Ag4In4Se5S3 (P1), under biaxial strain of +1% in the (001) plane by PET-OMat-S (machine-learned potential) => mean atomic volume 27.8 A^3/atom
C5H5BrClN (Pca2_1) by PET-OMat-S+D3(BJ) (machine-learned potential) => mean atomic volume 12.6 A^3/atom; vs lab value: volume = 12.89 Å³/atom (297 K, diffraction)